Crystal  Space group  Case  Functional  Remark  Bulk modulus [GPa]  measured
GaAl2N3 (gallium aluminum nitride)  P3m1  -  PBEsol  -  198  -
TiAl3-type TaGa3  -  on the lattice of TaAl3  PET-OMat-S (machine-learned potential)  -  126  -
intermetallic IrPt  P4/mmm  -  PET-OMAD-S (machine-learned potential)  -  298  Ir0.5Pt0.5 (fcc solid solution, Fm-3m): bulk modulus = 321 GPa (300 K, synchrotron XRD in diamond anvil cell)
intermetallic ScCu2Al  Fm-3m  on the lattice of ScCu2Ga  PET-OMAD-S (machine-learned potential)  -  113  -
ZrVC2 (zirconium vanadium carbide)  P4/mmm  -  PET-OMat-S (machine-learned potential)  -  237  -
GaAl2P2N  Cm  -  PBEsol  -  109  -
Ga2AlP2As  I-4m2  -  PBEsol  -  80  -
defect chalcopyrite HgAl2S4  -  -  PET-MAD-S 1.6 (machine-learned potential)  -  43  -
Ga2PN  P-4m2  -  PET-OMAD-S (machine-learned potential)  -  114  -
A15 Ta3Sb  -  -  PBEsol  -  204  -
PtIn2  Fm-3m  -  PBEsol  -  108  -
B1 ScAs  -  at 5 GPa  PET-OMAD-S (machine-learned potential)  -  103  -
Zr2VN3 (zirconium vanadium nitride)  P-3m1  -  r²SCAN  doubtful  269  -
intermetallic NbRu2Al  P4/mmm  -  SevenNet-0 (machine-learned potential)  -  231  -
CaWO4  I41/a  -  PET-OMAD-S (machine-learned potential)  -  82  bulk modulus = 74 GPa (scheelite, powder, ADXRD in diamond-anvil cell)
Ba2Mg4BiAs3 (barium magnesium bismuth arsenide)  Cm  -  PBEsol  -  45  -